Computed values

Calculations on trigonal Zr2C in P-3m1, #164 with MN12-SX yield a DOS within ~0.2 eV of EF of 0.419 states/eV per atom and a mean Fermi speed of 4.369 10⁵ m/s.
In experiments on IrSn (P63/mmc) at ambient pressure, the volume is 19.05 Å³/atom (diffraction). Calculations on NiAs-type IrSn (pressurized to 3 GPa) with SG4 yield a cell volume per atom of 18.8 Å³/atom.
With r2SCAN, we obtain for orthorhombic Cu3InSe6 in Cmmm, #65 a DOS within ~0.2 eV of EF of 0.703 states/eV per atom.
Calculations on B2 FeSi with LDA yield a cell volume per atom of 10.0 Å³/atom.
Calculations on tetragonal Sc2Pt8P in P4/mmm, #123 with SevenNet-l3i5 (machine-learned potential) yield an elastic stiffness constant C44 of 59.76 GPa, a Poisson's ratio (Hill) of 0.351, a longitudinal sound velocity vl (polycrystalline) of 4.179 km s⁻¹, an aggregate shear-wave velocity VS of 2.000 km s⁻¹ and a ΘD (elastic) of 265.9 K.
With r2SCAN+D3(BJ), we obtain for CaSbSe3 in R-3 a formation energy per atom of -0.92 eV per atom.
Calculations on trigonal MgHg5Se2Te4 in P3m1, #156 with PET-OMat-S (machine-learned potential) yield a cell volume per atom of 34.5 Å³/atom.
Calculations on cubic Co3Sb in Pm-3m, #221 with vdW-DF-cx yield a formation energy per atom of 0.14 eV per atom.
Experiment gives Cr2P (Imm2) a volume of 12.10 Å³/atom (diffraction). Calculations on cubic Cr2P in Fm-3m, #225 with r2SCAN (remark: doubtful) yield a cell volume per atom of 14.6 Å³/atom.
Calculations on Co4Ga in I4/m (spins ferromagnetic) with LDA yield a DOS within ~0.4 eV of EF of 1.322 states/eV per atom, a degree of spin polarisation around EF of -47.80 % and a largest atomic spin magnetic moment of 1.271 μB.
With SOGGA11, we obtain for orthorhombic Ba2Mg4CoPt in Amm2, #38 (Amm2-ordered, unlike-pair fraction 44%) a DOS within ~0.4 eV of EF of 0.892 states/eV per atom, a degree of spin polarisation around EF of -25.84 % and a largest atomic spin magnetic moment of 0.757 μB.
Calculations on trigonal K2MoF6 in P-3m1, #164 with HSE12s yield a net magnetic moment μ of 0.22 μ_B/atom.
Calculations on orthorhombic LaCoSi2 in Cmcm, #63 (in the unit cell of LaCoGe2) with PBEsol yield a DOS within ~0.2 eV of EF of 0.634 states/eV per atom.
With r2SCAN, we obtain for tetragonal CoPd2Ni2 in I4mm, #107 a DOS within ~0.2 eV of EF of 1.153 states/eV per atom, a degree of spin polarisation around EF of -74.02 % and a largest atomic spin magnetic moment of 2.075 μB.
Calculations on trigonal Co4NiCu in P3m1, #156 with LDA yield a DOS within ~0.2 eV of EF of 0.976 states/eV per atom, a degree of spin polarisation around EF of -66.62 % and a largest atomic spin magnetic moment of 1.625 μB.
With HLE17, we obtain for triclinic MgAs4S8 in P-1, #2 a DOS within ~0.4 eV of EF of 0.310 states/eV per atom.